Simulation summary

TaGe2 (tantalum digermanide) in P4/nmm, tetragonal was studied in vdW-DF3-opt2, where its V/N equals 16.9 Å³/atom. Measurements on TaGe2 (P6222) find a volume of 15.79 Å³/atom (diffraction).
CuSiSbS in R3m, rhombohedral was studied in LDA, where its V/N equals 20.7 Å³/atom.
Within HISS, Li3SbSe2Te2 in Cmm2 is found to have a V/N of 35.7 Å³/atom.
orthorhombic hydrogen chloride (at p = 1 GPa) was studied in rVV10, where its V/N equals 16.5 Å³/atom. When HCl (Cmc21) at ambient pressure is measured, the volume is 19.77 Å³/atom (diffraction).
TiNb3C4 in Pm-3m, cubic was studied in HSE06, where its V/N equals 10.8 Å³/atom.
Within mBEEF, MgHg3RhNi in C2/m, monoclinic is found to have a V/N of 19.8 Å³/atom.
TaZrCN in P63mc was studied in r2SCAN+SOC, where its V/N equals 11.9 Å³/atom.
SrMgPtSi2 in F222, orthorhombic was studied in TM, where its V/N equals 18.9 Å³/atom.
ZrPtNiZn in Imm2 was studied in r2SCAN+rVV10, where its V/N equals 15.2 Å³/atom.
MgIn2Te4 (magnesium indium telluride) in P-42m, tetragonal was studied in PBEsol+D3(BJ), where its V/N equals 33.1 Å³/atom.
BSe (boron monoselenide) in R-3m, rhombohedral (under biaxial strain of +0.8% in the (0001) plane) was studied in LDA, where its V/N equals 15.7 Å³/atom.
Ca3AuN in Pm-3m, cubic (uniaxial [001] strain of -1.2%) was studied in HSE06, where its V/N equals 22.4 Å³/atom. As measured, unstrained Ca3AuN (Pm-3m) has a volume of 22.42 Å³/atom (diffraction).
Within HSE06+D3, SiBr2Cl in C2/m, monoclinic (at p = 0.5 GPa) is found to have a V/N of 32.4 Å³/atom.
Within LDA, FeRuAl4 in Cmmm, orthorhombic is found to have a V/N of 12.8 Å³/atom.
thortveitite (Sc2Si2O7) in C2/m (+1.5% biaxial strain in the (100) plane) was studied in rigid-ion Morse (force field), where its V/N equals 11.9 Å³/atom. Experimentally, unstrained Sc2Si2O7 (C2/m) has a volume of 11.47 Å³/atom (diffraction).
Within PBEsol, ordered In0.2Al0.8P in I-4, tetragonal is found to have a V/N of 21.3 Å³/atom.
L12 PtPd3 in Pm-3m, cubic (under biaxial strain of -2% in the (001) plane) was studied in HSE06, where its V/N equals 14.8 Å³/atom.
Zn4Se3Te in P3m1 was studied in Stillinger-Weber (force field), where its V/N equals 24.3 Å³/atom.
VCo3Al2 in P4/mmm, tetragonal was studied in PBEsol, where its V/N equals 11.4 Å³/atom.
Within r2SCAN+SOC, BaSn2 in P63/mmc, hexagonal is found to have a V/N of 36.1 Å³/atom. Experiment gives BaSn2 (P-3m1) a volume of 34.65 Å³/atom (293 K, diffraction).
TiTa2CN2 in P-3m1 was studied in r2SCAN, where its V/N equals 10.5 Å³/atom.
Ga2Al2B3P7 in Imm2, orthorhombic was studied in PBEsol, where its V/N equals 16.1 Å³/atom.
Within PBEsol, TiNbAu in P4/nmm, tetragonal is found to have a V/N of 16.8 Å³/atom.
K4AgCl5 in R-3m, rhombohedral was studied in PBEsol, where its V/N equals 27.7 Å³/atom.